Calculated properties

r²SCAN predicts that Y4PtSe3 (I4/mmm) has a V/N of 24 Å3/atom. r²SCAN predicts that ScCuIn (P-6m2, hexagonal) has a Sc 3d projected DOS at the Fermi level (states/eV per Sc atom) of 1.18, a Cu 3d projected DOS at the Fermi level (states/eV per Cu atom) of 0.12, an In 5s projected DOS at the Fermi level (states/eV per In atom) of 0.023 and an In 5p projected DOS at the Fermi level (states/eV per In atom) of 0.28. r²SCAN gives Sc3CrC3 (Cmcm) a Fermi-level density of states of 0.34 per eV per atom. r²SCAN gives Nd2CoGe2 (C2/m, monoclinic) a modulus of rigidity (G) of 48.1 GPa, an elastic modulus of 117 GPa, a Poisson ratio of 0.22, a ρ of 7.47 g/cc, a K of 68.6 GPa and an A_U of 0.48. r²SCAN+U+rVV10 gives KSrFe2I8 (P1, triclinic) an average Bader charge of K of 0.85 e, an average Bader charge of Sr of 1.56 e, an average Bader charge of Fe of 1.04 e and an average Bader charge of I of -0.56 e. r²SCAN+U+rVV10 predicts that MnSn3Br6Cl2 (C2/m, monoclinic) has a V/N of 31 Å3/atom. r²SCAN gives Ag3Au2In2 (C2/m, monoclinic) an interband contribution to ε_2 at 0.5 eV of 65, an interband contribution to ε_2 at 0.75 eV of 40, an interband contribution to ε_2 at 1 eV of 38, an interband contribution to ε_2 at 1.25 eV of 35, an interband contribution to ε_2 at 1.5 eV of 29 and an interband contribution to ε_2 at 2 eV of 15. r²SCAN predicts that CoPt (Cmcm, orthorhombic) has a nearest-neighbour Co–Co distance of 2.39 angstrom and a shortest Co–Pt distance of 2.61 angstrom. r²SCAN gives SrRhO2 (Cmcm) a V/N of 15 Å3/atom. r²SCAN predicts that TiPt9Al2 (P4/mmm, tetragonal) has a V/N of 15 Å3/atom. r²SCAN predicts that KBaRhF6 (F-43m) has a V/N of 15 Å3/atom. r²SCAN predicts that Ca3Cu4Ge4 (Immm, orthorhombic) has a modulus of rigidity (G) of 37.4 GPa, an elastic modulus of 96.1 GPa, a Poisson ratio of 0.29, a ρ of 5.28 g/cc, a K of 73.1 GPa and an A_U of 0.23. r²SCAN gives ZnGa3Al12 (P4/mmm, tetragonal) a Fermi-level density of states of 0.35 per eV per atom. r²SCAN gives Ta2Fe3Al (P63/mmc) a number of 5d electrons per tantalum atom in filled states of 4.1, a DOS-weighted average of E − E_F over occupied Ta 5d states of -2.44 eV, a number of 3d electrons per iron atom in filled states of 6.8, a DOS-weighted average of E − E_F over occupied Fe 3d states of -2.66 eV, a number of 3p electrons per aluminum atom in filled states of 2.6 and a DOS-weighted average of E − E_F over occupied Al 3p states of -3.50 eV. r²SCAN+U predicts that CuFeCrO4 (P4122, tetragonal) has a V_zz at the Cr nucleus of 3.52 ×10²¹ V/m², an electric field gradient asymmetry η at the chromium nucleus of 0.33, a magnitude of the Cr quadrupole coupling constant of 12.8 MHz and a highest Cr NQR frequency of 6.51 MHz. r²SCAN+U gives PbMn2SnO6 (R3) a hole eff. mass (ab plane) of 2.5 m_0 and a m*_h,∥c of 2.7 m_0. r²SCAN predicts that Zr2NH2 (P-3m1, trigonal) has an interband contribution to ε_2 at 0.5 eV of 43, an interband contribution to ε_2 at 0.75 eV of 36, an interband contribution to ε_2 at 1 eV of 26, an interband contribution to ε_2 at 1.25 eV of 21, an interband contribution to ε_2 at 1.5 eV of 17 and an interband contribution to ε_2 at 2 eV of 10. r²SCAN shifted to the HSE06 gap predicts that KScCl2F2 (P4/mmm, tetragonal) has a n_∞ of 1.58, a high-frequency dielectric constant of 2.50, a refractive index at 589 nm of 1.60, a birefringence in the long-wavelength limit of 0.115, a double refraction for 589 nm light of 0.128 and an Abbe number V_d of 46. r²SCAN+rVV10 predicts that C2H6N4S (C2/c, monoclinic) has an average Bader charge of C of 1.40 e, an average Bader charge of H of 0.47 e, an average Bader charge of N of -1.32 e and an average Bader charge of S of -0.35 e. r²SCAN gives NiPd6Ga (Cmmm) a shortest Pd–Ga distance of 2.51 angstrom and a shortest Ni–Pd distance of 2.57 angstrom. r²SCAN predicts that Hf3Cu2Al3 (Cmcm, orthorhombic) has an unscreened Drude plasma energy of 3.16 eV, a minimum unscreened plasma energy over polarizations of 2.90 eV, a lowest bulk plasmon energy of 16.40 eV, a plasmonic quality factor −ε_1/ε_2 at 633 nm of 0.19, an absorptance averaged over the solar spectrum in the opaque limit of 44 % and a visible transmittance T_vis at a film thickness of 10 nm of 34 %. r²SCAN predicts that Hf5Al2C3 (R-3m, rhombohedral) has a 11 component of the elastic stiffness tensor in Voigt notation of 339 GPa, a 12 component of the elastic stiffness tensor in Voigt notation of 72.5 GPa, a 13 component of the elastic stiffness tensor in Voigt notation of 73.1 GPa, a 33 component of the elastic stiffness tensor in Voigt notation of 288 GPa, a 44 component of the elastic stiffness tensor in Voigt notation of 119 GPa and a 14 component of the elastic stiffness tensor in Voigt notation of -0.3 GPa. r²SCAN+rVV10 gives C5H5Cs (Pnma, orthorhombic) a V/N of 12 Å3/atom. When it is measured, the volume is 13.10 Å³/atom (298 K, diffraction). r²SCAN+rVV10 gives Y3SbSe2 (Immm, orthorhombic) a λ at the reflectance dip of 630 nm and a reflectivity at the dip wavelength of 13 %.